Simulation summary

In3MgBa (space group No. 119) (biaxially strained by +0.5% in the (001) plane) was studied in GGA-PBEsol, where its volume equals 28.7 Å³ per atom. HgRb2F5 (space group No. 123) was studied in vdW-DF3-opt2, where its volume equals 20.6 Å³ per atom. Within SevenNet-0+D3(BJ) (machine-learned potential), In2Ga2Se3Te (space group Cm) is found to have a volume of 28.5 Å³ per atom. rhombohedral BN was studied in rev-vdW-DF2, where its volume equals 8.9 Å³ per atom. Experimentally, BN (F-43m) has a volume of 5.91 Å³/atom (diffraction). normal spinel Mg2TiO4 (space group Fd-3m) was studied in PET-MAD-S 1.6 (machine-learned potential), where its volume equals 10.5 Å³ per atom. Within r²SCAN, Zr3TaC2N2 (space group R-3m) is found to have a volume of 12.0 Å³ per atom. AgLiAu6 (space group No. 65) was studied in r²SCAN, where its volume equals 17.0 Å³ per atom. GaYI4 (space group No. 12) was studied in r2SCAN+rVV10, where its volume equals 39.9 Å³ per atom. Within r²SCAN, MgS2 (space group Pa-3) (-1% biaxial strain in the (001) plane) is found to have a volume of 18.6 Å³ per atom. delafossite YCuO2 (space group R-3m) was studied in DFT-LDA, where its volume equals 14.7 Å³ per atom. Within r²SCAN, NiCaF6 (space group No. 148) (uniaxial strain ε = +4.5% along [1-100]) is found to have a volume of 13.0 Å³ per atom. Within HSE, SnRhSr (space group No. 129) (uniaxial strain ε = +3% along [110]) is found to have a volume of 26.1 Å³ per atom. Within DFT-LDA, AgK3O2 (space group No. 72) is found to have a volume of 18.7 Å³ per atom. In the lab, AgK3O2 (P212121) shows a volume of 21.24 Å³/atom (diffraction). W4AlC (space group I422) was studied in HSE, where its volume equals 13.3 Å³ per atom. HgNa2SiSeTe3 (space group No. 8) was studied in DFT-LDA, where its volume equals 28.9 Å³ per atom. Al3AgLi2Te6 (space group No. 157) was studied in GGA-PBEsol, where its volume equals 26.1 Å³ per atom.